Simulation summary

| formula | space group | functional | remark | result | observed |
|---|---|---|---|---|---|
| AgNbSe₂ | P6₃/mmc, hexagonal | HSE | - | calculated lowest direct bandgap 0.91 eV | - |
| Ho₃AuO₆ | P1̄, triclinic | HSE | 4f levels left out | calculated lowest direct bandgap 3.74 eV | - |
| MnMoCl₄ | P422, tetragonal | r2SCAN+U | - | calculated lowest direct bandgap 3.09 eV | - |
| CsCrBr3 | P63/mmc | GGA-PBE | - | calculated lowest direct bandgap 0.09 eV | - |
| Bi₂MoO₆ | I4̄2m, tetragonal | HSE | - | calculated lowest direct bandgap 3.93 eV | - |
| CaMg₃CdTe₅ | R3m, rhombohedral | HSE | - | calculated lowest direct bandgap 2.43 eV | - |
| AcAlF₆ | R3̄, rhombohedral | HSE | - | calculated lowest direct bandgap 10.25 eV | - |
| Bi₂SnTe₄ | R3̄m, rhombohedral | HSE | - | calculated lowest direct bandgap 0.84 eV | - |
| Li₅GeP₃ | C2/m, monoclinic | HSE | - | calculated lowest direct bandgap 1.88 eV | - |
| TlTaS₃ | Cmc2₁, orthorhombic | r²SCAN | - | calculated lowest direct bandgap 0.31 eV | TlTaS3 (Pnma): optical gap 0.78 eV (at an unstated temperature) |
| MgBe₂H₆ | F222, orthorhombic | HSE | - | calculated lowest direct bandgap 6.42 eV | - |
| tetragonal barium yttrium tantalate | - | HSE | - | calculated lowest direct bandgap 5.08 eV | Ba2YTaO6 (Fm-3m): band gap 4.6 eV (powder, diffuse reflectance) |
| H₃Cl₃O₂ | Cm, monoclinic | r2SCAN+D4 | - | calculated lowest direct bandgap 3.00 eV | - |
| CaLu₂O₂F₄ | P3̄m1, trigonal | HSE | - | calculated lowest direct bandgap 7.04 eV; density 7.15 g/cc; decomposition energy ΔE_d (compound minus competing phases) 27 meV/atom | - |
| BaAuF5 | Cmme | r²SCAN | - | calculated lowest direct bandgap 2.47 eV | - |
| Ca2LuF7 | Imm2 | HSE | - | calculated lowest direct bandgap 8.56 eV; density 5.25 g/cc; decomposition energy ΔE_d (compound minus competing phases) 102 meV/atom | - |